{"formula": "hexagonal NbB2", "case": "shear strain of +3% between the [11-20] and [0001] directions", "xc": "LDA", "D(E) averaged from about 0.2 eV below to about 0.2 eV above E_F [states/eV per atom]": 0.349, "average band velocity magnitude at E_F [10⁵ m/s]": 8.088}
{"formula": "NbAlN", "sg": "P4/nmm", "xc": "HSE06", "computed energy band gap [eV]": 0.00}
{"formula": "MgCdTe2", "sg": "P4/mmm", "xc": "HISS", "θ_D^el [K]": 244.9}
{"formula": "triclinic C7H10N2O2", "sg": "P-1", "case": "under 4 GPa pressure", "xc": "DD-r2SCANH", "computed minimum vertical band gap [eV]": 7.486}
{"formula": "FeCoPt4Ni4", "sg": "P4mm", "xc": "PET-OMat-S (machine-learned potential)", "volume per atom [Å^3/atom]": 13.0}
{"formula": "cubic Cu3Si", "sg": "Fm-3m", "xc": "PET-OMat-S (machine-learned potential)", "stiffness matrix element C11 [GPa]": 128.0, "stiffness matrix element C12 [GPa]": 143.2, "stiffness matrix element C44 [GPa]": 78.91}
{"formula": "cubic CdTe", "measured": "volume 34.01 Å³/atom (diffraction)", "xc": "r2SCAN", "volume per atom [Å^3/atom]": 35.3}
{"formula": "monoclinic YIrIn", "sg": "C2/m", "xc": "HSE06", "computed energy band gap [eV]": 0.00}
{"formula": "rhombohedral Cd2BiSbO6", "sg": "R-3", "case": "in the unit cell of Zn2BiSbO6", "xc": "PBEsol", "median photon energy of the optical transitions [eV]": 6.691}
{"formula": "BaMnOsO6", "sg": "P-31m", "xc": "PET-OMat-S (machine-learned potential)", "polycrystalline shear wave velocity [km s⁻¹]": 1.977, "θ_D^el [K]": 265.7}
{"formula": "tetragonal Ca3Ag2Al", "sg": "P4/mmm", "xc": "HSE06", "volume per atom [Å^3/atom]": 26.2}
{"formula": "tetragonal RbF5", "sg": "I41/amd", "xc": "r2SCAN+D3(BJ)", "remark": "doubtful: it includes the strain energy of another functional's geometry", "enthalpy of formation [eV atom⁻¹]": -0.99}
{"formula": "delta-AuSn", "sg": "P63/mmc", "case": "+2% biaxial strain in the (0001) plane", "measured": "unstrained AuSn (B8_1, P63/mmc): band gap 0 eV (a metal, no gap)", "xc": "LAK", "computed energy band gap [eV]": 0.00}
{"formula": "trigonal TiVMn4", "sg": "P-3m1", "xc": "SevenNet-0 (machine-learned potential)", "remark": "without LO-TO splitting", "maximum zone-center phonon frequency (no LO-TO splitting) [cm^-1]": 347}
{"formula": "orthorhombic Nb5Ru", "sg": "Cmmm", "case": "shear strain of +3% between the [001] and [100] directions", "xc": "LDA", "computed energy band gap [eV]": 0.00}
{"formula": "trigonal SnTi2Te3Se3", "sg": "P3m1", "case": "in the unit cell of SnPd2Te3Se3", "xc": "rev-vdW-DF2", "D(E) averaged from about 0.2 eV below to about 0.2 eV above E_F [states/eV per atom]": 0.711}